Simulation summary

Compound	Symmetry	Case	Theory	Remark	Highest-frequency Γ mode without LO–TO splitting [cm-1]	measured
SnAl2PbO6	Imm2	-	MACE-MPA-0+D3(BJ) (machine-learned potential)	without LO-TO splitting	747	-
full-Heusler AlFe2Nb	-	+1.5% biaxial strain in the (001) plane, other dimensions held	PBE	without LO-TO splitting	324	-
BaAl2TiO6	R32	-	rigid-ion Morse (force field)	without LO-TO splitting	847	-
CrBr2	C2/m	-	LDA	not the ground state; doubtful: it relaxed to a cell whose proportions differ from the given one's by over 8%; without LO-TO splitting	256	-
Au2LiNaGe2	Imm2	-	PET-OMat-S (machine-learned potential)	without LO-TO splitting	235	-
KCdBi	P4/nmm	on the lattice of KMgBi	SevenNet-0 (machine-learned potential)	without LO-TO splitting	103	-
GaScYN3	Imm2	-	MACE-MPA-0 (machine-learned potential)	without LO-TO splitting	546	-
NbSi4C5	P3m1	-	PET-OMat-S (machine-learned potential)	without LO-TO splitting	848	-
In4P2AsSb	P-4m2	at 4 GPa	GFN1-xTB (tight binding)	without LO-TO splitting	365	-
Co2PBr	P-6m2	-1% biaxial strain in the (0001) plane	MACE-MPA-0 (machine-learned potential)	without LO-TO splitting	270	-
Be2K2AsSb	P-6m2	-	PET-MAD-S 1.6 (machine-learned potential)	without LO-TO splitting	563	-
GaInS2	P-3m1	-	r2SCAN+rVV10	without LO-TO splitting	332	-
HfZrCo6B	P4mm	-	SevenNet-0 (machine-learned potential)	doubtful: it relaxed to a cell whose proportions differ from the given one's by over 8%; without LO-TO splitting	560	-
SnGe	C2/m	+1.5% biaxial strain in the (001) plane	PET-OMAD-S (machine-learned potential)	without LO-TO splitting	155	-
CrSi2	P6422	-2.25% biaxial strain in the (0001) plane	SevenNet-0 (machine-learned potential)	without LO-TO splitting	358	CrSi2 (P6222): highest zone-centre phonon 456 cm⁻¹ (the highest Raman-active mode, at 295 K, by Raman spectroscopy, on a single crystal)
SnHfS4	-	isolated sheet	MACE-MPA-0 (machine-learned potential)	without LO-TO splitting	311	-